Calculated properties

compound; symmetry; case; method; remark; result; experimental value
TiNiGeSi(100) slab; Pmn2₁, #31; t_film = 7.7 Å; DFT (PBEsol); -; work function 4.35 eV; -
ordered MoS₁.₅Te₀.₅; P3m1, #156; neutral Mo-on-Te antisite defect, supercell size: 24 atoms; rev-vdW-DF2; -; maximum atom-resolved spin moment 1.304 μ_B; -
GaSbTe₃; R3m, #160; two-dimensional structure, 3-layer; PBE+D3(BJ); -; cleavage energy E_cl 0.55 J m-2; -
ZrPtGe₂(100) slab; Pmn2₁, #31; t_film = 6.2 Å; MS2; doubtful: it includes the strain energy of another functional's geometry; surface energy 1.44 J m-2; -
CdMgS2; P3m1; neutral Cd vacancy, 36-atom cell, from the pure elements; DFT (PBE); -; defect formation enthalpy ΔH_f 4.23 eV; -
hexagonal NiSe(10-10) slab; P6₃/mmc, #194; t_film = 12.6 Å; BLYP; -; near-Fermi-level density of states (DOS, window half-width ≈ 0.2 eV) 0.890 states/eV per atom; -
HfS₂; -; two-dimensional structure; DFT (PBEsol); -; ionisation energy 6.29 eV; -
WSeS; P-3m1, #164; two-dimensional structure, 3-layer; HSE06@PBE; doubtful; ionisation energy 4.65 eV; -
Heusler FeCo₂In(110) slab; -; t_film = 6.2 Å; PW91; -; "near-Fermi-level density of states (DOS, window half-width ≈ 0.2 eV) 0.954 states/eV per atom; spin polarisation of the electronic states near the Fermi level -57.96 %; maximum atom-resolved spin moment 2.860 μ_B"; -
NbW₂ReS₈; Pmm2, #25; neutral Re-on-S antisite defect (site 3 of 4), supercell size: 24 atoms; rev-vdW-DF2; -; "net spin magnetization integrated over the cell 1.007 μ_B; maximum atom-resolved spin moment 0.694 μ_B"; -
TiNbVTaO₈; Pm, #6; -; SCAN; doubtful: it includes the strain energy of another functional's geometry; TiNb₂TaO₈–TiV₂TaO₈ mixing energy (Pm endmembers as reference) -51.30 meV per atom; -
rocksalt LiCl(001) slab; -; t_film = 10.1 Å; HSEsol; -; calculated smallest direct gap 7.139 eV; bulk LiCl (NaCl structure, Fm-3m): band gap = 9.5 eV (approximate value)
GaAlP2; Pmc21; (010) surface, 6.7 Å film; DFT (PBEsol); -; surface energy 0.88 J m-2; -
SnGe₂C; R3m, #160; Si on the Ge site (next to 3 Ge and 1 Sn), substituted fraction x = 1/14; DFT (PBEsol); -; near-Fermi-level density of states (DOS, window half-width ≈ 0.4 eV) 0.080 states/eV per atom; -
Ti₂N₂O(010) slab; Cmc2₁, #36; t_film = 9.0 Å; DFT (PBEsol); -; ionisation energy 4.72 eV; -
Mn₃Sn(0001) slab; P6₃/mmc, #194; t_film = 8.5 Å; DFT (PBEsol); -; "near-Fermi-level density of states (DOS, window half-width ≈ 0.2 eV) 1.130 states/eV per atom; spin polarisation of the electronic states near the Fermi level -3.87 %; maximum atom-resolved spin moment 2.619 μ_B"; -
ordered Sb₂Se₁.₅Te₁.₅; C2/m, #12; two-dimensional structure, 1-layer-thick film; HSE06 hybrid DFT; -; electron affinity 4.46 eV; -
TiNbAlC; P-6m2, #187; Sn on the Al site (next to 6 Al and 6 Nb), substituted fraction x = 1/8; r2SCAN meta-GGA; -; substitution energy 0.38 eV; -
AgAl₃; -; (100)-oriented film, t_film ≈ 10 Å, surface ∥ parent {111}_cubic; DFT (PBE); -; "cell length a 4.828 Å; b lattice parameter 5.871 Å; average nearest-neighbor distance 2.787 Å; thickness excluding van der Waals radii 7.221 Å"; -
Sn5ZnO6; Pm; -; r2SCAN meta-GGA; -; electron band mass 0.43 m₀; -
C15 CaPt₂; -; In on the Pt site, substituted fraction x = 1/16; r2SCAN meta-GGA; -; near-Fermi-level density of states (DOS, window half-width ≈ 0.4 eV) 0.508 states/eV per atom; -
SnGe; P63mc; -; DFT (PBEsol); -; formation energy from the elements 0.04 eV/atom; -
MnFe; P4/mmm; (110) surface, 8.6 Å film; DFT (PBE); doubtful: it includes the strain energy of another functional's geometry; surface energy 3.43 J m-2; -
NaCrS₂; R-3m, #166; P on the S site, -3% (0001) epitaxial strain, dopant fraction 1/14; PET-OMat-S (machine-learned potential); -; substitution energy 1.76 eV; -
ordered Sn₀.₂₅Si₀.₇₅C; P-43m, #215; N on the C site, substituted fraction x = 1/16; r2SCAN meta-GGA; -; substitution energy 0.02 eV; -
Ga₆Te₃SeS₂; -; two-dimensional structure; DFT-LDA; doubtful; ionisation energy 5.01 eV; -
TaRuN; P4/nmm, #129; neutral Ta-on-Ru antisite defect, supercell size: 24 atoms; DFT (PBE); -; near-Fermi-level density of states (DOS, window half-width ≈ 0.4 eV) 0.560 states/eV per atom; -
FeNiHfTiO₆; R3, #146; -; DFT (PBEsol); -; "density 6.844 g/cm^3; average nearest-neighbor distance 1.964 Å; cell length a 5.162 Å; length of lattice vector c 13.78 Å; average bond length from Ti to its 6 closest atoms 1.993 Å; average bond length from Hf to its 6 closest atoms 2.079 Å"; -
BaAg₂As₂(100) slab; I4/mmm, #139; t_film = 6.7 Å; DFT (PBE); -; work function 3.22 eV; -
Pb2SSe; P4mm; (110) surface, 9.2 Å film; HSE06 hybrid DFT; -; calculated electronic band gap 1.34 eV; bulk PbS0.5Se0.5 (alloy, Fm-3m): band gap = 0.33 eV (300 K)
YZnSiN3; Cc; -; revPBE; -; formation energy from the elements -1.06 eV/atom; -
beta-quartz SiO₂; -; -; DFT (PBEsol); -; formation energy from the elements -2.88 eV/atom; SiO2 (P3121): formation enthalpy = -910.9 kJ/mol (298 K, Kubaschewski thermochemical tables)